{"formula": "TmPdCoGe2", "sg": "P4/nmm", "xc": "DFT-PBE", "V/N [Å3/atom]": 17}
{"formula": "trigonal tellurium", "case": "-1% equibiaxial strain in (0001)", "xc": "DFT (LDA)", "V/N [Å3/atom]": 31, "observed": "unstrained Te (P3221): volume 33.77 Å³/atom (diffraction)"}
{"formula": "Pb2ZrSnO6", "sg": "No. 99", "case": "uniaxially strained by -2.4% along [001]", "xc": "PET-OMAD-S (machine-learned potential)", "V/N [Å3/atom]": 14}
{"formula": "Nb2TaRe", "sg": "No. 10", "xc": "DFT-PBEsol", "Ta-site bond length averaged over the 8 nearest neighbours [Å]": 2.792}
{"formula": "NaMnF3 (sodium trifluoromanganate)", "sg": "No. 221", "xc": "PBEsol0", "remark": "not the ground state", "maximum spin magnetic moment on a single atom [Bohr magnetons]": 4.647}
{"formula": "Te2MoO9", "sg": "No. 123", "xc": "CHGNet 0.3.0 (machine-learned potential)", "V/N [Å3/atom]": 14}
{"formula": "CSi13", "sg": "No. 146", "xc": "GFN1-xTB (tight binding)", "K0 [GPa]": 98}
{"formula": "InGaAlN3", "sg": "No. 44", "case": "+1.2% equibiaxial strain in (001)", "xc": "HSE06@PBE", "calculated energy gap [eV]": 2.3}
{"formula": "Ir2Pt2GeSi3", "sg": "Pm", "case": "+3% uniaxial strain along [100]", "xc": "DFT (r2SCAN)", "N(E) within ~0.2 eV of EF [states/eV per atom]": 0.173, "total energy per atom referenced to zero strain [meV per atom]": 13.04, "uniaxial tensile stress (negative in compression) [GPa]": 8.748}
{"formula": "GeSiS4", "sg": "I-4", "case": "+3% uniaxial strain along [001]", "xc": "mBJ", "calculated energy gap [eV]": 3.1}
{"formula": "HfAu2", "sg": "No. 139", "case": "2 GPa", "xc": "DFT-PBEsol", "frequency of the lowest Γ-point optical mode (negative values denote imaginary frequencies) [cm^-1]": 102.4}
{"formula": "ordered Sr0.875Ca0.125HfO3", "sg": "No. 221", "xc": "MACE-MPA-0 (machine-learned potential)", "V/N [Å3/atom]": 14}